Crystal, Symmetry, Case, Functional, Remark, Result, observed
gallium(II) sulfide, "R3m, No. 160", "freestanding sheet, 4-layer", PBE+D3(BJ), -, valence band maximum below the vacuum level 5.70 eV, GaS (P63/mmc): ionisation energy = 6.5 eV (ultraviolet photoemission in ultrahigh vacuum)
YCu₃Te₃, "R3̄, No. 148", "neutral vacant copper site, pure-element reservoirs, 28-atom supercell", r2SCAN, doubtful: it includes the strain energy of another functional's geometry, E_form -0.23 eV, -
ZrNbCN, "R3m, No. 160", "neutral nitrogen-on-carbon antisite, pure-element reservoirs, 28-atom supercell", SevenNet-0 (machine-learned potential), -, E_form -1.22 eV, -
(010) In₂Ga₂AlAs₅ surface, "Cm, No. 8", 8.2 Å slab, HSE06@PBE, -, EA 3.71 eV, -
InAlN2, R-3m, "(11-20) surface, 6.2 Å film", LDA, doubtful: it includes the strain energy of another functional's geometry, specific surface energy 1.93 J/m², -
(112̄0) Cd₂PCl surface, "R3m, No. 160", 6.5 Å slab, WC, -, calculated band-gap energy 1.38 eV, -
(0001) β-silicon nitride surface, -, 7.3 Å slab, HSE06, -, calculated lowest direct bandgap 3.188 eV, "bulk Si3N4 (Fd-3m): band gap = 4.85 eV (powder, soft X-ray emission and absorption)"
Mn3Sn, P63/mmc, -, PBE, doubtful, electronic density of states near the Fermi level (within about 0.2 eV) 0.897 states/eV per atom; spin polarization around the Fermi energy 10.57 %, -
Al3NPAs, P3m1, "(11-20) surface, 7.3 Å film", r2SCAN, -, valence band maximum below the vacuum level 5.51 eV, -
Si₃CGe₂, "Cm, No. 8", "phosphorus dopant on a carbon site (site 1 of 2), 1-in-6 replacement", PBEsol, -, energy of substitution -1.36 eV, -
LiFeP, "P4/nmm, No. 129", "manganese dopant on an iron site, 1-in-8 replacement", PBEsol, -, electronic density of states near the Fermi level (within about 0.4 eV) 0.550 states/eV per atom; spin polarization around the Fermi energy -9.78 %; total spin magnetic moment of the cell 1.398 μ_B; largest local spin magnetic moment μ_spin 1.294 μ_B, -
(100) matlockite-type BaFCl surface, "P4/nmm, No. 129", 11.1 Å slab, PET-MAD-S 1.6 (machine-learned potential), -, specific surface energy 0.52 J/m², -
CsKH2F4, I422, -, PBE+D3, doubtful: the cell and its end members may not have kept one structure, ΔE_mix vs. I4/mcm KHF₂ and I4/mcm CsHF₂ 26.26 meV/atom, -
Te, Pm-3m, -, PBE+D3(BJ), -, atomic volume 31.8 Å³ per atom, Te (P3121): volume = 33.99 Å³/atom (diffraction)
Si6Ge5C, P1, -, GFN1-xTB (tight binding), -, atomic volume 20.9 Å³ per atom, -
(010) Nb₂AsP surface, "Imm2, No. 44", 3.4 Å slab, RPBE, doubtful: it includes the strain energy of another functional's geometry, specific surface energy 1.63 J/m², -